Computed values

MnSb₄Se₇ [C2/m, #12], spins up-up-down by LDA -> net magnetic moment 0.14 μB per atom
CoPtNi₃Al₅ [I4mm, #107], -3% biaxial strain in the (001) plane by CHGNet 0.3.0 (machine-learned potential) -> volume 12.4 Å³ per atom
TaNi6Sb [P4/mmm] by MACE-MPA-0 (machine-learned potential) -> lowest optical phonon at the zone centre (negative if imaginary) 91.21 cm⁻¹
AlB2-type CrB₂, -1.5% biaxial strain in the (0001) plane by r2SCAN (remark: doubtful) -> volume 7.7 Å³ per atom [experiment: unstrained CrB2 (P6/mmm): volume 7.82 Å³/atom (diffraction)]
InSbS [C2/m, #12] by rev-vdW-DF2 (remark: without LO-TO splitting) -> highest zone-center phonon frequency 261 cm⁻¹
AsSI [P-1] by AFQMC -> cohesive energy 2.640 eV/atom
Mn₆FeInO₂ [Fm3̄m, #225] by PET-OMat-S (machine-learned potential) -> volume 16.6 Å³ per atom
GdNi2Ge2 [I4/mmm] by BEEF-vdW -> density of states within about 0.2 eV of the Fermi level 0.717 states/eV per atom, spin polarisation near the Fermi level -14.28 %, largest spin moment on one atom 6.781 μB
TaCrIr₆ [P4/mmm, #123] by MS2 -> density of states within about 0.2 eV of the Fermi level 0.572 states/eV per atom, spin polarisation near the Fermi level 25.31 %, largest spin moment on one atom 2.004 μB
Pb4GeSe3Te2 [R-3m] by PBEsol -> formation energy -0.39 eV per atom
Nb [Pm-3n] by r2SCAN -> density of states within about 0.2 eV of the Fermi level 1.388 states/eV per atom
LaNi₄Al [Cmmm, #65] by r2SCAN -> density 7.584 g/cm³, mean distance to the nearest neighbour 2.525 Å, lattice constant a 5.158 Å, lattice constant b 8.450 Å, lattice constant c 4.026 Å, mean distance from the Al site to its 8 nearest neighbours 2.471 Å
MgHf3N4 [Pm-3m] by HSE06 -> formation energy -1.68 eV per atom
NaMg₅ [P6/mmm, #191] by vdW-DF3-opt2 -> density of states within about 0.2 eV of the Fermi level 0.414 states/eV per atom, shear modulus (Hill average) 16.40 GPa, Young's modulus (Hill average) 40.48 GPa, elastic constant C11 43.40 GPa, elastic constant C12 13.90 GPa, elastic constant C13 14.23 GPa
CaNb₂In₄ [I4/mmm, #139] by HISS -> lowest optical phonon at the zone centre (negative if imaginary) 81.31 cm⁻¹
Ag₂SbGaTe₄ [Aem2, #39] by r2SCAN -> density 5.603 g/cm³, mean distance to the nearest neighbour 2.705 Å, lattice constant a 9.019 Å, lattice constant b 9.345 Å, lattice constant c 12.90 Å
Cd₂GeSe₄ [I4̄2m, #121] by PBEsol -> mean electron effective mass 0.15 electron masses
alpha-SrSiO3 [C2/c], +1.2% uniaxial strain along [010] by r2SCAN (remark: doubtful) -> hole mass (harmonic mean over directions) 4.553 m_e
Hf₂TaSnS₈ [P3m1, #156] by HSE06 (remark: doubtful: it includes the strain energy of another functional's geometry) -> formation energy -1.23 eV per atom
Mn₂IrO₄ [Imma, #74], Imma order with 62% unlike pairs by r2SCAN (remark: not the ground state) -> formation energy -1.26 eV per atom
C₄H₄TlI₃N₂ [P1̄, #2], +0.75% uniaxial strain along [010] by r2SCAN+D3(BJ)+SOC -> calculated smallest direct gap 2.082 eV
InSb [Pmna] by PBEsol -> density of states within about 0.4 eV of the Fermi level 0.507 states/eV per atom
MgTaCo₄Ga₂ [P4/mmm, #123], +2.25% uniaxial strain along [110] by r2SCAN -> mean transverse strain -0.815 %
Cd₅Hg₂S₇ [R3m, #160] by Stillinger-Weber (force field) (remark: without LO-TO splitting) -> highest zone-center phonon frequency 380 cm⁻¹